Calculated properties

Compound	Symmetry	Case	Theory	K$_{0}$ [GPa]	experimental value
CrPt$_{2}$	I4/mmm	-	SevenNet-0 (machine-learned potential)	276	-
FeN	I4/mmm	-	PBEsol	250	FeN (P63/mmc): bulk modulus = 185 GPa (single crystal, single-crystal synchrotron XRD in a diamond anvil cell)
CrCo$_{5}$Cu$_{2}$	I4/mmm	-	MACE-MPA-0 (machine-learned potential)	182	-
CaSrZn$_{2}$Sn$_{2}$	P$\bar{3}$m1	-	PET-OMat-S (machine-learned potential)	39	-
Al$_{3}$B$_{3}$P$_{4}$As$_{2}$	P3m1	-	PBEsol	101	-
Sc$_{2}$Y$_{2}$GaN$_{5}$	R$\bar{3}$m	on the lattice of Sc2In2GaN5	PBEsol0	273	-
TiAg$_{2}$Al	Fm$\bar{3}$m	-	PBEsol	130	-
NaGaS2	I-42d	-	r2SCAN	39	-
Ca$_{3}$Ag$_{2}$Ga	P4/mmm	-	HSE06	36	-
SrB2PbSe6	R-3	-	MACE-MPA-0 (machine-learned potential)	28	-
SrSnS$_{3}$	Pm$\bar{3}$m	-	PBEsol	62	-
B1 ScP	-	-	r2SCAN	102	-
TaNbCo$_{2}$Al$_{4}$	P$\bar{4}$m2	-	PBEsol	136	-
Sc$_{2}$PdPt	P4/mmm	-	PET-OMat-S (machine-learned potential)	121	-
C$_{6}$H$_{23}$N$_{3}$NiO$_{7}$Se	P$\bar{1}$	-	rVV10	20	-
In$_{4}$SnSb$_{2}$Se	I$\bar{4}$2m	-	MACE-MPA-0 (machine-learned potential)	40	-
MgCoIrSn	F-43m	-	PBEsol	167	-
LuFeZn$_{4}$	F$\bar{4}$3m	-	PBEsol	113	-
Sc4AuCu2Zn	R-3m	-	PET-MAD-S 1.6 (machine-learned potential)	84	-
CaSr$_{3}$Pd	I4mm	on the lattice of BaSr3Pd	PBEsol	13	-
LaTlSeTe	P-6m2	on the lattice of YTlSeTe	r2SCAN	50	-
In$_{4}$Al$_{3}$Sb$_{2}$As$_{5}$	R3m	-	PET-MAD-S 1.6 (machine-learned potential)	56	-
CrNiCo4Al2	R-3m	-	r2SCAN	203	-
Al$_{5}$Ga$_{3}$Sb$_{4}$As$_{4}$	Cm	-	PBEsol	55	-